Calculated properties

With SevenNet-0 (machine-learned potential), we obtain for Co4Se3S5 (space group R3) a volume of 15 Å³/atom.
Calculations on LiCaInF6 (space group P3) with DFT-PBEsol yield a volume of 11 Å³/atom.
With DFT-r2SCAN, we obtain for YNiIn2 (space group Cmcm) a volume of 21 Å³/atom. In experiments on YNiIn2 (Cmcm), the volume is 20.52 Å³/atom (diffraction).
With EAM (force field), we obtain for tetragonal intermetallic FePt4Ni4 (space group I4/mmm) a volume of 12 Å³/atom.
With DFT-r2SCAN, we obtain for B19 VPt a volume of 14 Å³/atom. In the lab, VPt (P4/mmm) shows a volume of 14.08 Å³/atom (diffraction).
With DFT-HSE06, we obtain for monoclinic lead cadmium sulfide (PbCd3S4) (space group Cm) a volume of 27 Å³/atom.
Calculations on Cs2Se3 (space group Cmc21) with PET-OMAD-S+D3(BJ) (machine-learned potential) yield a volume of 32 Å³/atom. In experiments on it, the volume is 37.86 Å³/atom (diffraction).
With HSEsol, we obtain for orthorhombic gold copper lead telluride (Au2CuPbTe4) (space group Fmm2) a volume of 30 Å³/atom.
Calculations on orthorhombic HfZrGe2O8 (space group Imm2) with DFT-r2SCAN yield a volume of 11 Å³/atom.
Calculations on triclinic Mg2Al3GaS4Se4 (space group P1) with DFT-PBEsol yield a volume of 23 Å³/atom.
Calculations on monoclinic indium gallium vanadium oxide (In3GaV4O16) (space group C2) with PET-MAD-S 1.6+D3(BJ) (machine-learned potential) yield a volume of 11 Å³/atom.
Calculations on orthorhombic intermetallic PdPtCuAl (space group Fmmm) with optB88-vdW yield a volume of 14 Å³/atom.
With PET-OMAD-S (machine-learned potential), we obtain for monoclinic Zn2Sn2PBi3 (space group C2) a volume of 30 Å³/atom.
With DFT-PBEsol, we obtain for tetragonal NbSiSb (space group P4/nmm) a volume of 18 Å³/atom.
Calculations on monoclinic BiSbP2Te6 (space group Cm) with r2SCAN+D3(BJ) yield a volume of 31 Å³/atom.
With r2SCAN+D3(BJ)-ATM, we obtain for monoclinic intermetallic Ca2IrRhGa (space group C2) a volume of 20 Å³/atom.
With DFT-PBEsol, we obtain for orthorhombic Ga4AlAsP4 (space group Imm2) a volume of 21 Å³/atom.
Calculations on Cs2CdGeO4 (space group I-4) with DFT-r2SCAN yield a volume of 20 Å³/atom.
With PET-OMat-S (machine-learned potential), we obtain for tetragonal intermetallic Mn4Fe2PtNi3 (space group P4mm) a volume of 12 Å³/atom.
With DFT-PBEsol, we obtain for Sr2ZnAsSb (space group Cmc21) a volume of 29 Å³/atom.
Calculations on orthorhombic barium copper silicide (BaCu2Si) (space group Pmmn) with vdW-DF3-opt2 yield a volume of 21 Å³/atom.
Calculations on rhombohedral Mg2SbAsSe6 (space group R3) with rev-vdW-DF2 yield a volume of 26 Å³/atom.
With SevenNet-0 (machine-learned potential), we obtain for orthorhombic lanthanum yttrium iridium oxide (La2YIrO7) (space group Ama2) a volume of 14 Å³/atom.
Calculations on tetragonal AgCuHgSiS4 (space group I-4) with DFT-r2SCAN yield a volume of 21 Å³/atom.